[PBE+D3(BJ)] ordered Cd0.5Hg0.5S0.5Se0.5 in P3m1 (remark: doubtful): elastic stiffness c44 = 10.50 GPa, ν (Hill average) = 0.390, longitudinal sound velocity vl (polycrystalline) = 3.277 km s⁻¹, vt (polycrystal) = 1.391 km s⁻¹, Debye temperature ΘD from the average sound velocity = 155.4 K
[LDA] SrNbO2Te in P4/mmm: B0 = 112 GPa
[r²SCAN] TiTaNb2Ru4 in Amm2: density of electronic states g(E) within roughly 0.2 eV on either side of the Fermi level = 0.891 states/eV per atom
[r²SCAN+rVV10] ZnGeSe2 in P4mm: density of electronic states g(E) within roughly 0.2 eV on either side of the Fermi level = 0.179 states/eV per atom, ⟨vF⟩ = 5.573 10⁵ m/s
[PBEsol] Cd3ZnSe4 in P3m1, +4.5% shear strain between [11-20] and [1-100]: average electron effective mass = 0.05 m_e
[SCAN] Pb3GeSn2 in Imm2: ΔHf = 0.11 eV/atom
[PET-MAD-S 1.6+D3(BJ) (machine-learned potential)] wurtzite HgTe in P6_3mc, (11-20) in-plane biaxial strain of +1.5%, no out-of-plane cell relaxation (remark: without LO-TO splitting): highest phonon wavenumber at q = 0 (without LO–TO splitting) = 136 cm⁻¹ [measured: HgTe (zinc blende, F-43m): highest zone-centre phonon 116 cm⁻¹ (film, 1.5 K, resonant Raman scattering)]
[PBEsol] Al6TeO12 in R-3: minimum optical phonon frequency ω_min at the Γ point (imaginary modes negative) = 228.0 cm⁻¹, direction-averaged optical dielectric constant = 3.699, n∞ (orientational average) = 1.923, ne − no = -0.029
[SevenNet-l3i5 (machine-learned potential)] MgYLuGe2 in Cmmm: B0 = 73 GPa
[PBE] CrPbSTe in R3m (remark: not the ground state): calculated band gap = 0.00 eV
[PBEsol] ordered YIn0.5Ga0.5Se3 in P-6m2, pressure: 6 GPa: ΔV/V0 = -7.675 %
[PET-OMAD-S (machine-learned potential)] ZrTiSe4 in I-4m2: mean atomic volume = 23.3 A^3/atom [measured: ZrTiSe4 (P2/m): volume 23.13 Å³/atom (diffraction)]
[vdW-DF2] PtPdSi in P3m1 (remark: doubtful: it includes the strain energy of another functional's geometry): ΔHf = -0.35 eV/atom
[revPBE] NbMoSe4, isolated sheet, +2.25% in-plane biaxial strain: density of electronic states g(E) within roughly 0.2 eV on either side of the Fermi level = 0.567 states/eV per atom
[GFN1-xTB (tight binding)] Al7P6As in Cm: Debye temperature ΘD from the average sound velocity = 458.0 K
[LDA] ordered Ba0.5Ca0.5FCl in P4mm, -1.6% uniaxial deformation along [001]: average transverse strain = 0.624 %
[PBE] VWMoSi6 in Fmm2, strained +4.5% in shear between [100] and [010]: average distance from each atom to its closest neighbor = 2.562 Å, smallest first-neighbour distance of molybdenum = 2.561 Å, largest Mo–ligand distance in the first coordination shell = 2.653 Å
[PBEsol] CsW3O9 in P6/mmm, at 7.5 GPa: length of lattice vector a = 7.322 Å, unit-cell parameter c = 3.787 Å, ρ_calc = 7.823 g/cc, average distance from each atom to its closest neighbor = 2.002 Å, smallest first-neighbour distance of cesium = 3.265 Å, largest Cs–ligand distance in the first coordination shell = 4.122 Å
[CHGNet 0.3.0 (machine-learned potential)] PbZrN2 in P4/nmm: mean atomic volume = 17.0 A^3/atom
[PBE] CaFe10Si2 in P4/nmm: mean atomic volume = 12.7 A^3/atom
[PBE] LaZn2Pt3 in Cmmm, +1.6% uniaxial deformation along [010]: strain energy = 1.335 meV/atom, axial stress under uniaxial loading (tensile positive) = 1.373 GPa
[PET-OMAD-S (machine-learned potential)] Sr2TiNbSe6 in P-3m1: mean atomic volume = 24.0 A^3/atom
[HSE06@PBE] SnSe, isolated sheet: calculated band gap = 1.31 eV
[rev-vdW-DF2] Ge2SbGaTe5 in P3m1, +1% biaxial strain in the (0001) plane: mean atomic volume = 28.5 A^3/atom
[PBEsol] BVO4 in I-4, -0.8% uniaxial deformation along [110]: mean atomic volume = 14.9 A^3/atom
[PBEsol] CaCd2P2 in P-3m1, pressure: 6 GPa: mean atomic volume = 20.0 A^3/atom [measured: CaCd2P2 (P-3m1) at ambient pressure: volume 22.28 Å³/atom (diffraction)]
[PBEsol] CaBi2Pb in P4/mmm, on the lattice of LaBi2Pb: density of electronic states g(E) within roughly 0.2 eV on either side of the Fermi level = 0.577 states/eV per atom, ⟨vF⟩ = 6.901 10⁵ m/s
[MACE-MPA-0 (machine-learned potential)] SnSi4C7 in P-6 (remark: doubtful: it includes the strain energy of another functional's geometry): ΔHf = 0.61 eV/atom
[PBEsol] Ge2Si3 in Cm, -1% biaxial strain in the (010) plane: calculated band gap = 0.28 eV
[PBEsol] Y3Sc3GaN7 in R3m (remark: doubtful: it includes the strain energy of another functional's geometry): ΔHf = -1.66 eV/atom
[PBEsol] SrScCuS3 in Cmcm: ΔHf = -1.70 eV/atom
[PBEsol] ScLuO3 in P3m1, (0001) in-plane biaxial strain of +2.4%, no out-of-plane cell relaxation: mean in-plane stress σ∥ (positive = tensile) = 9.739 GPa